First-principles data

PET-OMAD-S (machine-learned potential) predicts that Li2SnWO6 (lithium tin tungsten oxide) (space group P4/m) (pressure: 2.5 GPa) has a V/N of 11.1 Å3/atom.
Experimentally, unstrained CdCu2Se4Sn (stannite, I-42m) has a band gap of 0.94 eV (direct). PBE gives stannite CdCu2Se4Sn (at the lattice parameters of Cu2ZnSnSe4) a theoretical band-gap energy of 0.00 eV.
PBEsol gives the Th-In compound Th3In5 (space group Cmcm) a V/N of 26.8 Å3/atom.
PET-MAD-S 1.6+D3(BJ) (machine-learned potential) predicts that ordered Sn0.5Si0.5 (space group F-43m) (-1.5% equibiaxial strain in (111)) has a V/N of 26.5 Å3/atom.
PBEsol predicts that NbC2 (space group P6/mmm) has an average DOS within approximately ±0.2 eV of the Fermi level of 0.452 states/eV per atom and a Fermi velocity averaged over the Fermi surface of 8.140 10⁵ m/s.
EAM (force field) predicts that the Fe-Co-Pt-Ni compound Fe4CoPtNi2 (space group P4/mmm) (remark: doubtful: it relaxed to a cell whose proportions differ from the given one's by over 8%) has a lowest ω_opt(Γ) (< 0 if imaginary) of 72.86 cm-1.
PET-OMAD-S (machine-learned potential) predicts that ordered Sc0.5In0.5N (space group Cm) has a formation enthalpy of -0.92 eV per atom.
PBEsol predicts that double perovskite LiSr2ReO6 (space group Fm-3m) has a V/N of 11.9 Å3/atom.
r2SCAN gives Cd2ZnTe3 (space group I-4m2) (-3% uniaxial strain along [001]) a V/N of 32.4 Å3/atom.
PBE gives Bi2FeAlO6 (bismuth iron aluminum oxide) (space group Amm2) (remark: not the ground state) a net spin moment of 0.38 μ_B/atom.
LDA gives VCu2Ge (vanadium copper germanide) (space group P4/mmm) (at the lattice parameters of VZn2Ge) an average DOS within approximately ±0.2 eV of the Fermi level of 0.595 states/eV per atom and a Fermi velocity averaged over the Fermi surface of 2.983 10⁵ m/s.
PBEsol gives YAl3O6 (yttrium aluminum oxide) (space group R3) a V/N of 9.6 Å3/atom.
HSE06@PBE gives ordered Hf0.5Zr0.5SSe (space group Pm) (+2.4% axial strain in the [010] direction) a theoretical direct band gap of 1.475 eV.
HSE06@PBE predicts that ordered Sn0.5GeSi1.5N4 (space group C2) has a theoretical band-gap energy of 3.76 eV.
PBEsol predicts that FeCoNi2B2 (iron cobalt nickel boride) (space group Fmm2) (+2.4% axial strain in the [010] direction) has a theoretical band-gap energy of 0.00 eV.
When unstrained O3SrTi (Pm-3m) is measured, the volume is 11.91 Å³/atom (diffraction). SevenNet-l3i5+D3(BJ) (machine-learned potential) predicts that cubic O3SrTi (+1% equibiaxial strain in (001)) has a V/N of 12.2 Å3/atom.
MACE-MPA-0 (machine-learned potential) predicts that ScRe6Ge6 (space group P6/mmm) has an elastic constant C44 of 31.96 GPa, a Poisson's ratio (Hill) of 0.383, a longitudinal wave velocity of the polycrystalline aggregate of 4.695 km s⁻¹, a transverse elastic wave velocity in the polycrystal of 2.045 km s⁻¹ and a Debye temperature derived from elastic moduli of 272.9 K.
PBEsol gives Na3VO4 (sodium vanadium oxide) (space group I-42m) (+0.8% equibiaxial strain in (001)) (remark: without LO-TO splitting) a highest phonon wavenumber at q = 0 (without LO–TO splitting) of 820 cm-1.
MACE-MPA-0 (machine-learned potential) gives ordered Sc0.8Al0.2N (space group R-3m) (remark: without LO-TO splitting) a highest phonon wavenumber at q = 0 (without LO–TO splitting) of 670 cm-1.
PET-OMAD-S+D3(BJ) (machine-learned potential) gives In3AlP4 (space group Pmm2) (on the lattice of In3AlAs4) a compression modulus of 45 GPa.
WC gives the Ru-Ir compound RuIr (space group Pm-3m) (at the lattice parameters of RuTa) a net spin moment of 0.82 μ_B/atom.
PBE gives Cd5MgS3Se3 (space group P3m1) a hole eff. mass (directional harmonic avg.) of 0.301 m0.
MS2 gives Ba2TiSnO6 (space group P4/mmm) (remark: doubtful: it includes the strain energy of another functional's geometry) a formation enthalpy of -2.76 eV per atom.
PET-OMat-S+D3(BJ) (machine-learned potential) predicts that InGaAlP3 (indium gallium aluminum phosphide) (space group Cm) has a formation enthalpy of -0.38 eV per atom.
LAK predicts that Ni3Ag2CuSn2 (space group Pmm2) has a theoretical band-gap energy of 0.00 eV.
MACE-MPA-0 (machine-learned potential) gives Mn4Sb3As (space group P-6m2) (remark: doubtful: it relaxed to a cell whose proportions differ from the given one's by over 8%) a formation enthalpy of -0.10 eV per atom.
PBE predicts that BrCsGeI2 (space group P4/mmm) has a theoretical band-gap energy of 0.48 eV.
PET-OMAD-S (machine-learned potential) predicts that the Ta-Mo-Zn compound Ta2MoZn (space group Fm-3m) (remark: without LO-TO splitting) has a highest phonon wavenumber at q = 0 (without LO–TO splitting) of 208 cm-1.
LDA gives the Ti-Nb-Co compound TiNbCo4 (space group F-43m) an average DOS within approximately ±0.2 eV of the Fermi level of 1.464 states/eV per atom.
PBEsol gives La2HgSnO6 (space group P4/mmm) a V/N of 14.6 Å3/atom.
PBEsol gives ordered PtGe0.125Si0.875 (space group Pm) a V/N of 15.1 Å3/atom.
HSE06@PBE predicts that S4Se2Sn3 (space group Cm) (-1.5% equibiaxial strain in (001)) has a theoretical direct band gap of 1.664 eV.